HSEsol+SOC run on Ba3N (space group Cmme) finished: theoretical band gap = 0.00 eV; vs experimental value: Ba3N (P63/mcm): band gap 0 eV (metallic, no gap)
GGA-PBEsol run on Sn3Au4La (space group P4/mmm) finished: theoretical band gap = 0.00 eV
HSE12s run on PdHf2Sb3 (space group P-4m2) finished: theoretical band gap = 0.00 eV
HSE run on Ti3PbO7 (space group P21/m), uniaxially strained by +1.5% along [010] finished: theoretical band gap = 3.28 eV
r²SCAN run on Al4Ga2N3As3 (space group Cm), uniaxially strained by +2% along [010] finished: theoretical band gap = 0.00 eV
GGA-PBEsol run on Ti2Cu3 (space group P4/nmm), +3.38% shear strain between [100] and [001] finished: theoretical band gap = 0.00 eV
GGA-PBEsol run on Hg2Zn2SSe3 (space group P3m1), under biaxial strain of +2.4% in the (0001) plane, other dimensions fixed finished: theoretical band gap = 0.00 eV
r²SCAN run on InPdF6 (space group P-1) finished: theoretical band gap = 0.00 eV
GW (G₀W₀@HSE06) run on AlBN2 (space group P3m1) finished: theoretical band gap = 6.15 eV
LDA run on TiW2S2Se4 (space group P3m1), uniaxially strained by -3.6% along [11-20] finished: theoretical band gap = 0.00 eV
HSE run on Au4Ag4Si (space group I4/mmm) (remark: doubtful: it relaxed to a cell whose proportions differ from the given one's by over 8%) finished: theoretical band gap = 0.00 eV
HSE run on HgAgCuSiS4 (space group I-4) finished: theoretical band gap = 1.58 eV
HSE run on Ta2WVSe8 (space group P3m1), on the lattice of Ta2WVS8 finished: theoretical band gap = 0.00 eV
HSE run on Ti4CaSrO10 (space group P1), ε_biax = -3% in the (100) plane finished: theoretical band gap = 4.57 eV
AM05 run on AlCo4Ti5 (space group P4/mmm), ε_biax = -3% in the (110) plane finished: theoretical band gap = 0.00 eV
BLYP run on CoRuSr2O6 (space group C2/m) finished: theoretical band gap = 0.00 eV